- MnFeNi(11-20) surface (space group P3m1), thickness t = 4.9 Å: MACE-MPA-0 (machine-learned potential) surface energy 2.41 J/m²
- TiAu, thin film exposing the (110) face, thickness ≈ 7 Å, Pt substituted for the outermost Au: r2SCAN meta-GGA near-Fermi-level density of states (DOS, window half-width ≈ 0.2 eV) 0.918 states/eV per atom, near-E_F spin polarization 33.06 %, largest atomic spin magnetic moment 0.745 Bohr magnetons
- Ta2Si (space group Fm-3m), V_Si (q = 0) defect, 24-atom simulation cell: DFT (PBE) average displacement of first-nearest-neighbor atoms away from the defect site -0.183 Å, largest host-atom relaxation distance 0.473 Å
- cubic GaAs: DFT (PBE) atomic volume 24.0 Å3/atom; vs experimental value: volume 22.59 Å³/atom (diffraction)
- Pb3S2Se (space group P-3m1): DFT (PBEsol) calculated minimum direct energy gap 0.210 eV
- Hg2ZnTe3 (space group Imm2), (010) surface, 6.7 Å film: r2SCAN meta-GGA ionization potential (IP) 5.20 eV
- Sc4InN5(1 1 0) surface (space group I4/mmm), thickness t = 4.5 Å: r2SCAN+D3(BJ)-ATM surface energy 1.42 J/m²
- seifertite (SiO2) (space group Pbcn): PBEsol+D3(BJ) (remark: doubtful: it includes the strain energy of another functional's geometry) E_f -2.85 eV atom⁻¹; vs experimental value: SiO2 (phase not stated): formation enthalpy -217.7 kcal/mol (298 K, crystalline)